DFT results

compound; symmetry; case; functional; remark; result; measured
CsGaCdBr6; P312; -; LAK; doubtful: it includes the strain energy of another functional's geometry; formation energy from the elements -1.4 eV atom⁻¹; -
ScGa2N3; Imm2; on the lattice of ScIn2N3; SCAN0; -; calculated direct gap E_g,dir 3.281 eV; -
ordered PbS0.8Te0.2; R-3m; (11-20) in-plane biaxial strain of -2%; r2SCAN meta-GGA; -; atomic volume 27 Å^3/atom; -
Mg2Cd3S3Se2; R3m; -; HSE06 hybrid DFT; -; atomic volume 26 Å^3/atom; -
HfMoCo4; F-43m; -; MS-PBEl; -; calculated bandgap 0.0 eV; -
Ag3PS4; P-43m; -; HSE06 hybrid DFT; without LO-TO splitting; highest optical phonon frequency at Γ 502 cm⁻¹; -
Ba4GeP; P4/mmm; -; MACE-MPA-0 (machine-learned potential); -; compression modulus 28 GPa; -
Sr2Si3Al; P-6m2; lattice fixed to that of Sr2Ga3Al; r2SCAN meta-GGA; -; room-temperature resistivity 58 μΩ·cm; -
Ga3NP2; Imm2; (001) in-plane biaxial strain of +1.6%; B1WC; -; calculated direct gap E_g,dir 1.217 eV; -
Hg7S6Se; R3m; -; PET-OMAD-S+D3(BJ) (machine-learned potential); -; softest optical mode frequency at q = 0 (negative if unstable) 12.62 cm⁻¹; -
HfGa2; Cmcm; -; MACE-MPA-0 (machine-learned potential); -; atomic volume 18 Å^3/atom; HfGa2 (I41/amd): volume = 17.36 Å³/atom (diffraction)
ScAl2B2N5; Imm2; -; HSE06 hybrid DFT; without LO-TO splitting; highest optical phonon frequency at Γ 964 cm⁻¹; -
LaAu2In2; I4/mmm; -; DFT (PBEsol); -; atomic volume 23 Å^3/atom; -
Eu2PdCuP2; P-6m2; -; HISS; -; softest optical mode frequency at q = 0 (negative if unstable) 72.49 cm⁻¹; -
KGeF3; P21/m; -; SevenNet-l3i5+D3(BJ) (machine-learned potential); -; "Hill shear modulus 7.70 GPa; polycrystalline Young's modulus (Hill) 19.95 GPa; ν_H 0.295; longitudinal sound velocity v_l (polycrystalline) 2.936 km s⁻¹; speed of sound (shear waves, polycrystal) 1.582 km s⁻¹; Debye temperature from elastic constants 199.9 K"; -
ScInN2; P3m1; -4.5% uniaxial strain along [1-100], other dimensions held; rSCAN; -; calculated direct gap E_g,dir 1.827 eV; -
ordered In0.75Ga0.25Se; R3m; uniaxially strained by +1.6% along [11-20]; HSE06+D3(BJ); -; calculated bandgap 1.0 eV; -
CaPb2SnTe4; P2/m; -; r2SCAN meta-GGA; without LO-TO splitting; highest optical phonon frequency at Γ 167 cm⁻¹; -
Lu2OSeF2; R-3m; (11-20) in-plane biaxial strain of +1%; r2SCAN meta-GGA; -; "softest optical mode frequency at q = 0 (negative if unstable) 50.51 cm⁻¹; relative permittivity ε_r (electronic contribution, averaged over directions) 4.627; n_avg (long-wavelength limit, mean over directions) 2.151"; -
Lu2Se3; R-3c; -; DFT (PBEsol); -; ε(0) 18; -
KAg2BiCl6; R-3; -; r2SCAN meta-GGA; -; ε(0) 9; -
Ag2AlBSe4; I-4; -; DD-r2SCANH; -; calculated bandgap 2.5 eV; -
LaNiRuGe2; I-4m2; -; MACE-MPA-0 (machine-learned potential); -; formation energy from the elements -0.7 eV atom⁻¹; -
CdZn3TeSe3; Pm; -; HISS; -; calculated bandgap 2.2 eV; -